C16H14Cl2Mo2N6O5 (P-1): calculated and measured properties

Volume: calculated: r²SCAN+rVV10 11.61 Å³/atom | measured: 11.96 Å³/atom (180 K, diffraction)